Calculated properties

compound; space group; system; method; remark; result; lab value
AgAuSn; No. 139; +1.5% [110] uniaxial strain; PBEsol; -; "lattice parameter along the a axis 4.131 angstrom; unit-cell parameter c 13.95 angstrom; mass per unit volume 11.81 g/cm³; mean nearest-neighbour distance 2.765 angstrom; distance from silver to the closest atom in its first coordination shell 2.847 angstrom; longest Ag bond length in the first coordination shell 3.087 angstrom"; -
Pb2HfNbS6; Pmm2; -; PET-OMat-S (machine-learned potential); without LO-TO splitting; maximum zone-center phonon frequency (no LO-TO splitting) 446 cm⁻¹; -
CrMn2GaN; No. 123; ordered P4/mmm structure with 33% unlike-atom pairs; LDA; -; "D(E) averaged from about 0.4 eV below to about 0.4 eV above EF 0.966 states/eV per atom; spin polarisation near the Fermi level 4.22 %; highest spin magnetic moment among all atomic sites 1.017 μB; E − E(Pmm2 ordering) 0.108 meV per atom"; -
TaWSi4; Cmmm; -2.25% uniaxial strain along [001], other dimensions held; PBEsol; -; lowest zone-centre optic mode frequency (negative when imaginary) 145.1 cm⁻¹; -
Pb5SiC2; No. 156; ε_biax = +0.75% in the (0001) plane; PBEsol; -; atomic volume 22.9 Å³/atom; -
Cr2AlB2; No. 65; -; PBEsol; -; atomic volume 9.3 Å³/atom; -
B1 ZnO; -; +1% (001) biaxial strain, out-of-plane dimension fixed; r2SCAN+D3(BJ)-ATM; without LO-TO splitting; maximum zone-center phonon frequency (no LO-TO splitting) 250 cm⁻¹; unstrained ZnO (P63mc): highest zone-centre phonon = 551.7 cm⁻¹ (single crystal, 10 K, inelastic neutron scattering)
Sn4S5Se3; -; sheet, +1% in-plane uniaxial strain perpendicular to the shortest lattice vector; optB86b-vdW; -; theoretical Eg 1.01 eV; -